Ag<sub>2</sub>SnGeTe<sub>4</sub> in Fmm2 | vdW-DF2 | electronic density of states near the Fermi level (within about 0.2 eV) 0.324 states/eV per atom
Hf<sub>3</sub>STe<sub>5</sub> in P3m1 | DFT-LDA | electronic density of states near the Fermi level (within about 0.2 eV) 0.269 states/eV per atom
BC<sub>2</sub>V<sub>6</sub> in R-3, biaxially strained by -0.5% in the (0001) plane | DFT (PBEsol) | electronic density of states near the Fermi level (within about 0.2 eV) 0.815 states/eV per atom | energy relative to the unstrained structure 1.011 meV atom⁻¹ | average of the two in-plane principal stresses (tension taken as positive) -2.588 GPa
Ge7Si2C in R3m | r2SCAN meta-GGA | electronic density of states near the Fermi level (within about 0.2 eV) 0.061 states/eV per atom
Au<sub>2</sub>Pb<sub>3</sub> in P6<sub>3</sub>/mmc, biaxially strained by +0.5% in the (0001) plane | MS-PBEl | electronic density of states near the Fermi level (within about 0.2 eV) 0.493 states/eV per atom
Rh<sub>5</sub>Co in P-3m1 | vdW-DF-cx | electronic density of states near the Fermi level (within about 0.2 eV) 1.288 states/eV per atom | spin polarisation of the electronic states near the Fermi level -6.12 % | largest on-site spin moment 1.615 μB
TiCo<sub>4</sub>Cu in F-43m | PBEsol+SOC | electronic density of states near the Fermi level (within about 0.2 eV) 1.340 states/eV per atom | largest on-site spin moment 1.048 μB | maximum on-site orbital magnetic moment (absolute value) 0.065 μB
Mo<sub>2</sub>GaC MAX phase in P6<sub>3</sub>/mmc | DFT (PBEsol) | electronic density of states near the Fermi level (within about 0.2 eV) 0.559 states/eV per atom
aluminum antimonide in Cmcm | HSE06 hybrid DFT | electronic density of states near the Fermi level (within about 0.2 eV) 0.288 states/eV per atom | avg. Fermi velocity v<sub>F</sub> 8.877 10⁵ m/s
1T''-niobium ditelluride, uniaxial strain ∥ [010]: +2.25% | SCAN | electronic density of states near the Fermi level (within about 0.2 eV) 0.401 states/eV per atom
Hf2NbSn in Cmcm | optPBE-vdW | electronic density of states near the Fermi level (within about 0.2 eV) 0.808 states/eV per atom
Ta<sub>3</sub>Mo<sub>4</sub> in I4/mmm | DFT-LDA | electronic density of states near the Fermi level (within about 0.2 eV) 0.524 states/eV per atom
AuHf3N in Pm-3m, cubic, ε_biax = +2% in the (110) plane | rVV10 | electronic density of states near the Fermi level (within about 0.2 eV) 0.598 states/eV per atom | energy relative to the unstrained structure 11.72 meV atom⁻¹ | average of the two in-plane principal stresses (tension taken as positive) 5.218 GPa
Hf<sub>6</sub>CoTe<sub>2</sub> in P-62m, constrained to the Hf<sub>6</sub>CoSe<sub>2</sub> lattice | HSE06 hybrid DFT | electronic density of states near the Fermi level (within about 0.2 eV) 0.384 states/eV per atom
CoPd<sub>3</sub> in R-3m, at 5 GPa | r2SCAN meta-GGA | electronic density of states near the Fermi level (within about 0.2 eV) 0.850 states/eV per atom | avg. Fermi velocity v<sub>F</sub> 4.212 10⁵ m/s | spin polarisation of the electronic states near the Fermi level -58.99 % | largest on-site spin moment 2.224 μB | orbital contribution to the magnetic moment of the most magnetic element 0.114 μB; vs measured: CoPd3 (alloy, Fm-3m) at ambient pressure: ordered moment = 2 μB (for Co, neutron diffuse scattering)
Ti3Nb3Pb2 in R32, on the lattice of Ti3Nb3Pt2 | r2SCAN meta-GGA | electronic density of states near the Fermi level (within about 0.2 eV) 1.295 states/eV per atom